{"compound": "carbon disulfide", "space_group": "P42/mnm, #136", "method": "HSE06+D3", "computed minimum direct energy gap [eV]": 4.068, "second-order elastic constant C11 [GPa]": 3.05, "second-order elastic constant C12 [GPa]": 3.28, "second-order elastic constant C13 [GPa]": 3.68, "second-order elastic constant C33 [GPa]": 6.35, "second-order elastic constant C44 [GPa]": 1.18}
{"compound": "hexagonal Al4SiC4", "method": "HSEsol", "computed minimum direct energy gap [eV]": 2.640, "experiment": "smallest direct gap = 3.2 eV (hexagonal wurtzite-type Al4SiC4, phase modulated spectroscopic ellipsometry)"}
{"compound": "Al2In3As2Sb3", "space_group": "Cm, #8", "system": "-2% equibiaxial strain in (001)", "method": "HSE06", "computed minimum direct energy gap [eV]": 0.851, "strain energy [meV atom⁻¹]": 7.500, "mean in-plane stress σ∥ (positive = tensile) [GPa]": -1.998}
{"compound": "alpha-beryllium oxide", "method": "DSH", "computed minimum direct energy gap [eV]": 11.48, "experiment": "band gap = 10.6 eV (wurtzite)"}
{"compound": "Mg3CrO6", "space_group": "R3", "system": "on the lattice of Mg3MoO6", "method": "optB88-vdW", "computed minimum direct energy gap [eV]": 0.970}
{"compound": "BaSi7P10", "space_group": "P1, #1", "system": "-1.6% equibiaxial strain in (001)", "method": "LMBJ", "computed minimum direct energy gap [eV]": 1.276}
{"compound": "ScSb3Se4Te2", "space_group": "Cm, #8", "system": "[010] axis strained uniaxially by -3%", "method": "LDA", "computed minimum direct energy gap [eV]": 0.414}
{"compound": "Au3ScO6", "space_group": "P-1, #2", "method": "mBJ", "computed minimum direct energy gap [eV]": 1.792}
{"compound": "Zn2Hg2MgTe5", "space_group": "Imm2, #44", "method": "TASK", "computed minimum direct energy gap [eV]": 1.151}
{"compound": "mercury(II) molybdate", "space_group": "C2/c, #15", "method": "r2SCAN", "computed minimum direct energy gap [eV]": 2.736}
{"compound": "HgCdAu4Br8", "space_group": "Amm2, #38", "system": "in the Ag4CdHgBr8 lattice", "method": "ωB97X", "computed minimum direct energy gap [eV]": 6.664, "50th-percentile optical transition energy [eV]": 12.21}
{"compound": "Al3GaInSb5", "space_group": "Cm, #8", "system": "(001) in-plane biaxial strain of +1.6%, no out-of-plane cell relaxation", "method": "r2SCANh", "computed minimum direct energy gap [eV]": 1.249}
{"compound": "YLaSiN2O2", "space_group": "P3m1, #156", "method": "DD-r2SCANH", "computed minimum direct energy gap [eV]": 2.797}
{"compound": "rhombohedral double perovskite BiBa2SbO6", "system": "-0.5% equibiaxial strain in (0001)", "method": "HSE06", "computed minimum direct energy gap [eV]": 4.026, "50th-percentile optical transition energy [eV]": 9.123, "strain energy [meV atom⁻¹]": 0.652, "mean in-plane stress σ∥ (positive = tensile) [GPa]": -1.165}
{"compound": "Bi2MgO6", "space_group": "Cmmm, #65", "method": "HSE06", "computed minimum direct energy gap [eV]": 0.278, "experiment": "Bi2MgO6 (P42/mnm): optical gap = 1.61 eV (diffuse reflectance)"}
{"compound": "C4H7I2NS2", "space_group": "Cc", "system": "at 10 GPa", "method": "r2SCAN+D3(BJ)", "computed minimum direct energy gap [eV]": 2.395}
{"compound": "SrBa3Ge2O8", "space_group": "Amm2, #38", "method": "r2SCAN", "computed minimum direct energy gap [eV]": 3.243}
{"compound": "KBaP", "space_group": "F-43m", "method": "CAM-B3LYP", "computed minimum direct energy gap [eV]": 4.650, "modulus of rigidity (Hill average) [GPa]": 13.87, "VRH Young's modulus [GPa]": 35.47, "second-order elastic constant C11 [GPa]": 52.64, "second-order elastic constant C12 [GPa]": 13.81, "second-order elastic constant C44 [GPa]": 11.04}
{"compound": "CdNa2Br4", "space_group": "Cmmm, #65", "system": "[001] axis strained uniaxially by -1.5%", "method": "PBEsol", "computed minimum direct energy gap [eV]": 3.126}
{"compound": "CdRb2CsF5", "space_group": "Immm, #71", "system": "-2.25% equibiaxial strain in (100)", "method": "HSE06", "computed minimum direct energy gap [eV]": 6.480, "strain energy [meV atom⁻¹]": 5.623, "mean in-plane stress σ∥ (positive = tensile) [GPa]": -1.751}
{"compound": "ilmenite-type zinc metastannate", "space_group": "R-3, #148", "method": "HSE06", "computed minimum direct energy gap [eV]": 3.449, "hole effective mass (harmonic mean over directions) [m_0]": 2.632, "experiment": "band gap = 3.7 eV (powder, optical absorption)"}
{"compound": "BaCu2Se2", "space_group": "Pnma", "method": "GW (G0W0 from r2SCAN)", "computed minimum direct energy gap [eV]": 1.108, "50th-percentile optical transition energy [eV]": 4.438, "experiment": "optical gap = 1.8 eV (roughly, at room temperature, by optical transmission and diffuse reflectance, on a polycrystal)"}
{"compound": "C3H9Br2ISe", "space_group": "C2/c, #15", "method": "PBEsol0", "computed minimum direct energy gap [eV]": 4.083}
{"compound": "C4H8N2O4", "space_group": "C2/m", "system": "at 6 GPa", "method": "MN15-L", "computed minimum direct energy gap [eV]": 3.667}
{"compound": "Ba2SeH2", "space_group": "I4/mmm", "system": "-1.6% uniaxial strain along [100]", "method": "vdW-DF3-opt2", "computed minimum direct energy gap [eV]": 1.944}
{"compound": "GaAl3P4S12Se4", "space_group": "P1, #1", "method": "PBEsol+D3", "computed minimum direct energy gap [eV]": 2.117}
{"compound": "rock-salt BaS", "space_group": "Fm-3m", "system": "+2.4% biaxial strain in the (111) plane", "method": "QSGW", "computed minimum direct energy gap [eV]": 4.281, "experiment": "unstrained BaS (NaCl type, Fm-3m): smallest direct gap = 3.94 eV (single crystal, 2 K, direct gap at X point)"}
{"compound": "stannite-type HgCu2GeS4", "system": "-1% equibiaxial strain in (110)", "method": "LDA", "computed minimum direct energy gap [eV]": 0.216, "experiment": "unstrained HgCu2GeS4 (high-temperature orthorhombic, Pmn21): band gap = 1.6 eV"}
{"compound": "C4H5N3O2", "space_group": "P1", "system": "at 4 GPa", "method": "MN12-SX", "computed minimum direct energy gap [eV]": 3.114, "hole effective mass (harmonic mean over directions) [m_0]": 1.494}
{"compound": "ZnBaAsF", "space_group": "P4/nmm, #129", "method": "PBEsol+D3(BJ)", "computed minimum direct energy gap [eV]": 0.210}
{"compound": "Cd5PbS4Se2", "space_group": "P3m1, #156", "method": "r2SCAN", "computed minimum direct energy gap [eV]": 1.123}
{"compound": "C14H16Cl2N2O6", "space_group": "P-1, #2", "system": "(100) in-plane biaxial strain of +2.4%, no out-of-plane cell relaxation", "method": "HSE06+D3(BJ)", "computed minimum direct energy gap [eV]": 2.502, "hole effective mass (harmonic mean over directions) [m_0]": 5.022}